First-principles data

## LiMnP in Pnma
r2SCAN+rVV10 results
formation energy from the elements: -0.63 eV per atom

## Hf₂Ir₅AlB₂ in P4/mbm
DFT (PBE) results
formation energy from the elements: -0.83 eV per atom

## AgAuP₂O₆ in Cm
DFT (PBE) results
formation energy from the elements: -1.46 eV per atom

## MgBe₄CN₂ in R3̄m
r2SCAN meta-GGA results
formation energy from the elements: -0.85 eV per atom

## MgAl₂Si₂C₄ in P3̄m1
r2SCAN meta-GGA results
formation energy from the elements: -0.14 eV per atom

## Ni₃O₄ in C2/m
r2SCAN meta-GGA results
formation energy from the elements: -0.96 eV per atom

## B1 zinc monoxide
r2SCANh results
formation energy from the elements: -1.57 eV per atom
experiment: ZnO (P63mc): formation enthalpy = -348 kJ/mol (298 K)

## Hf₅Au₄Al in P4/n
DFT (PBE) results
formation energy from the elements: -0.47 eV per atom

## V₇Al₃ in Cm
r2SCAN meta-GGA results
formation energy from the elements: -0.26 eV per atom

## TlAuSe in Cmcm
r2SCAN+rVV10 results
formation energy from the elements: -0.24 eV per atom

## RbLaI₂Br₂ in R3̄m
r2SCAN meta-GGA results
formation energy from the elements: -1.95 eV per atom

## La₂HfN₃Cl in P4/nmm
DFT (PBE) results
formation energy from the elements: -1.75 eV per atom

## Cs₂NaSbF₆ in Fm3̄m
r2SCAN meta-GGA results
formation energy from the elements: -2.80 eV per atom

## SrSn₂As₂ in R3̄m
r2SCAN+rVV10 results
formation energy from the elements: -0.66 eV per atom

## NaErO₂ in C2/c
DFT (PBE) results
formation energy from the elements: -2.83 eV per atom

## ScZr₂NbCo₂ in Fmm2
DFT (PBEsol) results
formation energy from the elements: -0.20 eV per atom

## LuMnFeO4 in Imma
r2SCAN meta-GGA results
formation energy from the elements: -2.48 eV per atom

## rubidium cadmium tribromide (RbCdBr₃) in Pnma
HSEsol results
formation energy from the elements: -1.39 eV per atom
experiment: formation enthalpy = -727 kJ/mol (by solution calorimetry)

## bütschliite K₂Ca(CO₃)₂
r2SCANh results
formation energy from the elements: -2.18 eV per atom

## BeSc2(SO4)4 in P-4
r2SCAN meta-GGA results
formation energy from the elements: -2.16 eV per atom

## LuOCl in P213
r2SCAN meta-GGA results
formation energy from the elements: -3.26 eV per atom
experiment: LuOCl (phase not stated): formation enthalpy = -227 kcal/mol (298 K)

## K₃In₂Bi₃ in Cmcm
r2SCAN+rVV10 results
formation energy from the elements: -0.43 eV per atom

## Cs2CuMoF6 in Fm-3m
r2SCAN+U results
formation energy from the elements: -2.59 eV per atom

## Ra3BaCo4O12 in Pmm2
r2SCAN+U results
formation energy from the elements: -1.91 eV per atom